First-principles data

WPt<sub>5</sub> in Cmmm by WC (remark: doubtful: it includes the strain energy of another functional's geometry) -> ΔE<sub>f</sub> -0.21 eV/atom
TiAu2 in P4/nmm by GGA-PBEsol -> cell volume per atom 16.6 Å3/atom; vs lab value: TiAu2 (I4/mmm): volume = 16.74 Å³/atom (diffraction)
Zr<sub>4</sub>AuAs in P4/mcc by r²SCAN -> lattice parameter a 6.661 Å, c lattice constant 5.545 Å
dipotassium ditelluride (KTe) in P6<sub>3</sub>/mmc, (11-20) face, film 8.3 angstroms in thickness by r²SCAN -> electron affinity χ 2.94 eV
ordered PbS<sub>0.75</sub>Se<sub>0.25</sub> in Pmm2, neutral selenium vacancy (VSe), 32 atoms/cell by vdW-DF-cx -> theoretical electronic gap between occupied and empty levels 0.000 eV
Ba<sub>2</sub>La<sub>2</sub>ZnW<sub>2</sub>O<sub>12</sub> in R-3, neutral lanthanum vacancy (VLa), 38-atom supercell, referenced to the pure elements by HSE (remark: doubtful: it includes the strain energy of another functional's geometry) -> formation enthalpy 13.95 eV
V<sub>4</sub>Rh<sub>4</sub>Co in I4/mmm by r²SCAN+rVV10 -> cell volume per atom 13.0 Å3/atom
CoNi<sub>2</sub>Zn in R-3m by r²SCAN -> average DOS within approximately ±0.2 eV of the Fermi level 0.980 states/eV per atom, average band velocity magnitude at E<sub>F</sub> 3.316 10⁵ m/s, spin polarization P close to the Fermi level -66.25 %, largest single-site spin moment (m<sub>max</sub>) 1.989 Bohr magnetons